Sr2RhO2S2 in I4/mmm; MACE-MPA-0 (machine-learned potential) (remark: without LO-TO splitting); top zone-centre optical mode 267 cm-1
K2Ta2P3Cl3 in Amm2; MACE-MPA-0 (machine-learned potential); formation energy from the elements -0.62 eV per atom
rock-salt SrO; SevenNet-0 (machine-learned potential); formation energy from the elements -2.76 eV per atom; vs experimental value: formation enthalpy -3.068 eV/atom (298 K, Kubaschewski thermochemical tables)
ordered Sn0.3Si0.7 in I-4m2; PET-OMAD-S (machine-learned potential); compression modulus 69 GPa
Co2Ni3Si10 in Immm, +1.6% uniaxial strain along [010]; PBEsol; unit-cell edge length a 3.757 Å; b 5.420 Å; c 18.77 Å; crystallographic density Dx 4.994 g/cc; mean nearest-neighbour distance 2.301 Å; shortest Si–X distance (X in the first shell) 2.287 Å
SnO2 in P6222; PBE; mean atomic volume 23.2 A^3/atom; vs experimental value: SnO2 (P42/mnm): volume 11.92 Å³/atom (diffraction)
W2MoO9 in P-3m1; PBE; formation energy from the elements -2.03 eV per atom
Nb2C in R-3m; PBEsol; min. optical phonon freq. at Γ (imag. as negative) 186.9 cm-1
AlBNAs in Pmm2, at 12 GPa; TPSS; electronic density of states near the Fermi level (within about 0.2 eV) 0.178 states/eV per atom; Fermi-surface average of vF 8.707 10⁵ m/s
ZrVGe4 in F222; SevenNet-0 (machine-learned potential); min. optical phonon freq. at Γ (imag. as negative) 65.82 cm-1
W3S4Se2, 2D form, -1.5% uniaxial strain along a shortest lattice vector; PBEsol; unit-cell edge length a 3.140 Å; b 16.59 Å; mean nearest-neighbour distance 2.420 Å; thickness between the outermost atoms 3.317 Å; shortest W–X distance (X in the first shell) 2.391 Å; longest center-to-vertex distance in the W coordination polyhedron 2.530 Å
MgAg2 in Immm, -0.75% uniaxial strain along [001]; EAM (force field) (remark: doubtful: it relaxed to a cell whose proportions differ from the given one's by over 8%; without LO-TO splitting); top zone-centre optical mode 267 cm-1
ordered Mg2Ge0.5Si0.5O4 in P3m1; HSE06@PBE; calculated smallest valence-to-conduction band gap at the same k-point 5.824 eV
ordered Mg0.125Cd0.375Zn0.5O in Cm; PBEsol; mean atomic volume 13.2 A^3/atom
ordered Hg0.5Zn0.5S0.5Se0.5 in P4/mmm; PET-OMat-S (machine-learned potential); Hill shear modulus 27.17 GPa; E_VRH 71.12 GPa; elastic constant C11 102.8 GPa; elastic constant C12 43.65 GPa; elastic constant C13 41.52 GPa; elastic constant C33 98.84 GPa
ordered Zr0.5Ti0.5O2 in C2/m, -1.5% biaxial strain in the (001) plane; PET-MAD-S 1.6+D3(BJ) (machine-learned potential); mean atomic volume 12.6 A^3/atom
Ag7Mg in P-6m2; r2SCAN; mean atomic volume 17.4 A^3/atom
SnC2O6 in C2, +2.25% shear strain between [001] and [010]; PBEsol; conduction-band effective mass 0.66 mₑ
SrZrAs2 in R-3m; PET-MAD-S 1.6 (machine-learned potential); compression modulus 69 GPa
CaMgFeH6 in F-43m, -0.75% biaxial strain in the (110) plane; SevenNet-0 (machine-learned potential); min. optical phonon freq. at Γ (imag. as negative) -309.4 cm-1
PdAu in R-3m, +0.8% biaxial strain in the (0001) plane; PET-MAD-S 1.6 (machine-learned potential); elastic strain energy 1.111 meV/atom; mean biaxial stress (tension positive) 1.360 GPa
Hg in P63/mmc; HSE06; calculated electronic band gap 0.00 eV; vs experimental value: Hg (solid, R-3m): band gap 0 eV (a metal, no gap)
RuFe3Si4 in R3, +1% biaxial strain in the (0001) plane; PBEsol; mean atomic volume 11.4 A^3/atom
rock-salt CaTe in Fm-3m; PBEsol; Hill shear modulus 25.75 GPa; E_VRH 63.87 GPa; elastic constant C11 95.38 GPa; elastic constant C12 13.80 GPa; elastic constant C44 18.75 GPa